Calculated properties

compound & symmetry & system & method & remark & result & measured \\
\hline
chalcopyrite ZnSiP$_{2}$ & I$\bar{4}$2d, tetragonal & -0.8% biaxial strain in the (110) plane & DFT-PBEsol & - & volume 18.5 Å³ per atom & - \\
Hf$_{2}$PtS$_{4}$Te$_{2}$ & P3m1, trigonal & - & r²SCAN+D3(BJ) & - & volume 23.7 Å³ per atom & - \\
MnHfF6 & R-3 & - & DFT-HSE06 & - & largest atomic spin magnetic moment 4.663 Bohr magnetons & - \\
Sn$_{4}$Ge$_{2}$Se$_{3}$Te$_{3}$ & P2/m, monoclinic & at 1 GPa & DFT-r2SCAN & - & theoretical bandgap energy 0.00 eV & - \\
Ba$_{3}$ZrTi$_{2}$O$_{9}$ & Amm2, orthorhombic & +0.5% biaxial strain in the (001) plane & DFT-PBEsol & doubtful & hole eff. mass (directional harmonic avg.) 1.348 m_e & - \\
HgInSbSe & R3m, rhombohedral & - & DFT-PBEsol & - & elastic stiffness coefficient c$_{44}$ 15.99 GPa; Poisson's ratio ν$_{H}$ in the Hill approximation 0.327; polycrystalline longitudinal sound velocity 3.172 km/s; S-wave velocity of the polycrystalline material 1.609 km/s; Debye temperature Θ$_{D}$ from the average sound velocity 169.2 K & - \\
CrV$_{2}$Te$_{4}$ & C2/m, monoclinic & - & PBEsol+DMFT & - & max. long-lived d moment (PM state) 3.369 Bohr magnetons; largest instantaneous d-shell magnetic moment 3.608 Bohr magnetons & - \\
C$_{9}$H$_{8}$ClNO$_{3}$ & P$\bar{1}$, triclinic & at 6 GPa & rVV10 & doubtful: the cell isn't fully relaxed & volume 8.4 Å³ per atom & C9H8ClNO3 (P-1) at ambient pressure: volume = 10.76 Å³/atom (120 K, diffraction) \\
Nb$_{10}$Sn$_{7}$ & P$\bar{3}$1m, trigonal & - & DFT-PBEsol & - & volume 19.2 Å³ per atom & - \\
CaAg$_{2}$S$_{2}$ & P$\bar{3}$m1, trigonal & at 20 GPa & DFT-r2SCAN & - & volume 17.1 Å³ per atom & - \\
PdSe & P6$_{3}$/mmc, hexagonal & - & vdW-DF3-opt2 & - & formation energy -0.26 eV atom⁻¹ & - \\
WN & P63mc & +1.6% biaxial strain in the (0001) plane, other dimensions held & DFT-r2SCAN & - & average nearest-neighbor distance ⟨d$_{NN}$⟩ 2.185 angstrom; shortest N–neighbor distance in the first coordination shell 2.166 angstrom; first-shell N bond distance (max.) 2.258 angstrom & - \\